Simulation summary

rock-salt uranium mononitride was studied in DFT (r2SCAN), where its computed energy gap equals 0.00 eV. As measured, UN (Fm-3m) has a band gap of 0 eV (a metal, no gap).

A (10-10) film of Al$_3$IrNb$_2$ (≈9-Å-thick layer with the outermost Al substituted by Cu, indices in the ordered crystal's lattice basis) was studied in hybrid DFT (HSE06), where its computed energy gap equals 0.00 eV.

monoclinic AuRbS$_2$Se (C2/c, #15) was studied in sX-LDA, where its computed energy gap equals 1.98 eV.

the tetragonal GeSY(100) surface (I4/mmm, #139) (5.6 Å thick film) was studied in HISS, where its computed energy gap equals 0.00 eV.